{"formula": "Mg2CaPAs", "sg": "No. 8", "xc": "hybrid DFT (HSE06)", "calculated energy band gap [eV]": 2.01}
{"formula": "TaVCSe2", "sg": "No. 156", "xc": "HSE06+D3(BJ)", "calculated energy band gap [eV]": 0.00}
{"formula": "CH3Cl", "sg": "No. 36", "case": "under an applied pressure of 6 GPa", "xc": "revM11", "calculated energy band gap [eV]": 12.82}
{"formula": "Mg4SeTe3", "sg": "No. 121", "case": "-0.8% equibiaxial strain in (001)", "xc": "DD-RSH-CAM+SOC", "calculated energy band gap [eV]": 3.43}
{"formula": "InYAgNaI6", "sg": "No. 146", "case": "-1% equibiaxial strain in (0001)", "xc": "MN15", "calculated energy band gap [eV]": 4.73}
{"formula": "AlInAu2S2Se2", "sg": "No. 5", "case": "-3% equibiaxial strain in (010)", "xc": "hybrid DFT (HSE06)", "calculated energy band gap [eV]": 2.65}
{"formula": "Cd2SnSiP4", "sg": "I-4", "case": "+1.2% biaxial strain in the (110) plane", "xc": "hybrid DFT (HSE06)", "calculated energy band gap [eV]": 1.87}
{"formula": "Ti2Rh", "sg": "I4/mmm", "case": "-3.6% biaxial strain in the (001) plane", "xc": "hybrid DFT (HSE06)", "calculated energy band gap [eV]": 0.00, "experimental value": "unstrained Ti2Rh (phase not stated): band gap = 0 eV (a metal, no gap)"}
{"formula": "MoP", "sg": "No. 187", "case": "+2% biaxial strain in (11-20), no Poisson relaxation", "xc": "DFT-PBEsol", "calculated energy band gap [eV]": 0.00, "experimental value": "unstrained MoP (P-6m2): band gap = 0 eV (a metal, no gap)"}
{"formula": "Na2InSbI5Br", "sg": "P1", "xc": "DSH", "calculated energy band gap [eV]": 2.14}
{"formula": "Pt2HfSe4Te2", "sg": "No. 164", "xc": "HISS", "calculated energy band gap [eV]": 0.00}
{"formula": "Zn5Cd2O7", "sg": "No. 160", "xc": "DFT (r2SCAN)", "calculated energy band gap [eV]": 0.31}
{"formula": "ScYO4", "sg": "No. 8", "case": "+2% biaxial strain in (010), no Poisson relaxation", "xc": "r²SCANh", "calculated energy band gap [eV]": 4.95}
{"formula": "delafossite AgInO2", "sg": "R-3m", "xc": "DFT (LDA)", "calculated energy band gap [eV]": 0.34, "experimental value": "band gap = 2.1 eV (3-layer polytype, powder, diffuse reflectance)"}
{"formula": "Sn3SeS5", "sg": "No. 146", "case": "-0.75% strain applied along the [11-20] axis", "xc": "HSE06+D3(BJ)", "calculated energy band gap [eV]": 1.94}
{"formula": "NiCu3", "sg": "No. 139", "case": "in the Cu3Al lattice", "xc": "DFT (r2SCAN)", "calculated energy band gap [eV]": 0.00, "experimental value": "unstrained Cu0.75Ni0.25 (alloy, Fm-3m): band gap = 0 eV (metallic, no gap)"}
{"formula": "MgZn3Te2SSe", "sg": "Amm2", "xc": "AK13", "calculated energy band gap [eV]": 2.35}
{"formula": "LaTa2Ru3", "sg": "P4/mmm", "xc": "HSE03", "calculated energy band gap [eV]": 0.00}
{"formula": "BaZrAsPO8", "sg": "Cm", "case": "-2.4% biaxial strain in the (001) plane", "xc": "DSH", "calculated energy band gap [eV]": 8.27}
{"formula": "Sc2GaAlN4", "sg": "C2/m", "case": "at 2 GPa", "xc": "DD-r²SCANH", "calculated energy band gap [eV]": 2.34}
{"formula": "Ga2In3As5", "sg": "No. 160", "case": "in the In3Ga2P5 lattice", "xc": "HISS", "calculated energy band gap [eV]": 1.26}
{"formula": "Cs2Fr3HBr4", "sg": "No. 12", "xc": "hybrid DFT (HSE06)", "calculated energy band gap [eV]": 3.68}
{"formula": "Ir8Mn", "sg": "No. 139", "xc": "hybrid DFT (HSE06)", "calculated energy band gap [eV]": 0.00}
{"formula": "TlCdAsSe", "sg": "No. 160", "xc": "hybrid DFT (HSE06)", "calculated energy band gap [eV]": 0.00}